Formula  Symmetry  Functional  K0 [GPa]  measured
La3O7Ta  Pnma  r2SCAN  111  -
CsCl-type CuSc  -  r2SCAN  96  -
CRe2  P63/mmc  r2SCAN  425  bulk modulus 375 GPa (single crystal, single-crystal XRD under compression)
La2Ni2O12PbRu2Sr  R3  r2SCAN  166  -
MgRuSiTi  F-43m  r2SCAN  169  -
Cu2LaLiO4  I4/mmm  r2SCAN+U  139  -
Hf3OZr  Cm  r2SCAN  139  -
Lu2PSe  R-3m  r2SCAN+rVV10  95  -
MgAl2SiAs4  Pmc21  r2SCAN  71  -
BaNSbSr2  P63/mmc  r2SCAN  42  -
B2CaGe2O12Zr2  R-3  r2SCAN  160  -
IrNdTe  F-43m  r2SCAN+rVV10  111  -
LiNO4Sr2U  Cmme  r2SCAN+U  94  -
Tm5S7  C2/m  r2SCAN+rVV10  92  -
GeSiTe3  R-3  r2SCAN+rVV10  18  -
Ag4AlCd4Ga3Se6Te6  P1  r2SCAN  48  -